DFT results

With PET-MAD-S 1.6 (machine-learned potential), we obtain for In3S4 in Fd-3m (-0.5% uniaxial strain along [001]) a total energy per atom referenced to zero strain of 0.069 meV per atom and a σ_uniaxial (tensile > 0) of -0.175 GPa.
Calculations on ScAuCd in P4/mmm with TM yield a formation energy per atom of -0.46 eV atom⁻¹.
With r2SCAN, we obtain for Co7Cu in Fm-3m a magnetic moment of 1.61 μB per atom.
Calculations on TaP in Cmcm ((001) plane strained biaxially by +1%) with LDA yield a volume of 14.9 Å3/atom.
Calculations on C4H9N in P2_1/c (+4.5% shear deformation between [100] and [010]) with PET-OMat-S+D3(BJ) (machine-learned potential) yield a total energy per atom referenced to zero strain of 0.526 meV per atom and a shear stress τ of 0.321 GPa.
Calculations on Pd8Al in I4/mmm with PBEsol yield a volume of 14.4 Å3/atom.
With MACE-MPA-0 (machine-learned potential), we obtain for Cr2Ni2C in R-3m a bulk modulus K of 178 GPa.
Calculations on VPd6Au2 in C2/m with HSE06 (remark: doubtful: the run may have ended in a false, metastable or unconverged electronic or spin state) yield an electronic DOS in a window of about ±0.2 eV centered on the Fermi energy of 0.330 states/eV per atom, a spin polarization near the Fermi level of 2.11 % and a highest spin moment of any atom of 1.950 μB.
With r2SCAN, we obtain for HfPo in F-43m (remark: doubtful) a ⟨v_F⟩ of 2.373 10⁵ m/s.
With SevenNet-l3i5 (machine-learned potential), we obtain for RbKLiP in P21/m a G_VRH of 7.78 GPa, a Young's modulus (Voigt–Reuss–Hill average) of 20.32 GPa, a ν (Hill average) of 0.307, an isotropic aggregate V_P of 3.591 km s⁻¹, a polycrystalline transverse sound velocity of 1.897 km s⁻¹ and a θ_D^el of 200.5 K.
Calculations on V10Ru in C2/m (-1% biaxial strain in the (001) plane) with r2SCAN yield an electronic DOS in a window of about ±0.4 eV centered on the Fermi energy of 1.249 states/eV per atom, a total energy per atom referenced to zero strain of 1.295 meV per atom and a direction-averaged in-plane stress σ_ip (positive for tension) of -1.842 GPa.
With PBEsol, we obtain for La2PtNi3 in R-3m (at the lattice parameters of Ca2PtNi3) a c33 of 257.8 GPa, a c44 of 54.91 GPa, a ν (Hill average) of 0.352, an isotropic aggregate V_P of 4.700 km s⁻¹, a polycrystalline transverse sound velocity of 2.244 km s⁻¹ and a θ_D^el of 300.7 K.
With PET-OMat-S (machine-learned potential), we obtain for ScTiMn2 in P4/mmm a lowest zone-center optical phonon frequency (negative if imaginary) of 149.2 cm^-1.
Calculations on Mo2Co3Si in P6_3/mmc (at the lattice parameters of Mn2Co3Si) with PET-OMat-S (machine-learned potential) yield a G_VRH of 141.7 GPa, a Young's modulus (Voigt–Reuss–Hill average) of 356.2 GPa, a c11 of 448.7 GPa, a c12 of 138.0 GPa, a c13 of 142.9 GPa and a c33 of 449.7 GPa.
With r2SCAN, we obtain for Hf5ZrN2 in C2 a formation energy per atom of -1.08 eV atom⁻¹.
Calculations on Mn2CoZn in F-43m with HSE06 (remark: not the ground state) yield a calculated electronic band gap of 0.00 eV.
With r²SCAN+D4, we obtain for C14H12O8S4 in P-1 (+1% [001] uniaxial strain) a volume of 11.2 Å3/atom. Measurements on unstrained C14H12O8S4 (P-1) find a volume of 11.43 Å³/atom (100 K, diffraction).
With PBEsol, we obtain for Hg2CrAl3O8 in R-3m a magnetic moment of 0.21 μB per atom.
Calculations on Cu2ZnSiS3Te in Cc with B1WC yield a calculated electronic band gap of 1.09 eV.
With HSE06+BSE, we obtain for Ca2WSeO8 in P2/c (+2.25% [100] uniaxial strain) an electron–hole binding energy of the lowest direct excitonic state of 1.500 eV, an energy of the lowest optically active exciton of 4.888 eV and a n at 589 nm including e–h interaction of 1.938.
With r²SCAN+D3(BJ), we obtain for fcc Kr an electron band mass of 0.47 m₀. When Kr (Fm-3m) is measured, the electron mass is 0.5 m_e (solid, from Wannier series of methyl iodide impurity, impurity absorption spectra).
Calculations on Si2H2Cl4 in P2_1/c (at a pressure of 4 GPa) with rVV10 (remark: without LO-TO splitting) yield a top zone-centre optical mode of 2285 cm^-1.
Calculations on alpha-Ga2O3 in R-3c with mTASK yield a calculated electronic band gap of 4.49 eV. Experiment gives Ga2O3 (R-3c) a band gap of 5.1 eV (α, corundum).
Calculations on C4F12O5Sb2 in C2/c (at a pressure of 1 GPa) with DD-PBE0 yield a calculated electronic band gap of 9.25 eV.
Calculations on Rh2Ni12CuAg in Cmmm with r2SCAN yield a magnetic moment of 0.65 μB per atom.
With LDA, we obtain for GeBr4 in I-42m an electron band mass of 0.88 m₀.
Calculations on MoRu6 in C2/m ((001) plane strained biaxially by -2.4%) with v2-sregTM yield an electronic DOS in a window of about ±0.2 eV centered on the Fermi energy of 1.023 states/eV per atom.
Calculations on γ-Cu9In4 (at a pressure of 2.5 GPa) with PBEsol (remark: without LO-TO splitting) yield a top zone-centre optical mode of 243 cm^-1.
Calculations on In3GaAs4 in I4/mmm ((001) plane strained biaxially by +1.6%) with PET-OMat-S (machine-learned potential) yield a volume of 23.5 Å3/atom.
Calculations on BaSnBi2 in Cmcm ((100) plane strained biaxially by +1%) with r2SCAN yield a lattice parameter along the a axis of 4.825 Å, a unit-cell parameter b of 12.68 Å, a c lattice constant of 9.288 Å, a crystallographic density D_x of 7.881 g/cm3, an avg. NN distance r_NN of 3.311 Å and a d_min(Ba–first shell) of 3.570 Å.
With r2SCAN, we obtain for L12 Ni3Si (+1.2% shear deformation between [110] and [001]) an electronic DOS in a window of about ±0.2 eV centered on the Fermi energy of 0.548 states/eV per atom, a ⟨v_F⟩ of 1.571 10⁵ m/s, a total energy per atom referenced to zero strain of 0.704 meV per atom and a shear stress τ of 1.799 GPa.
With r2SCAN, we obtain for Nd2MnO4 in I4/mmm a calculated electronic band gap of 0.00 eV.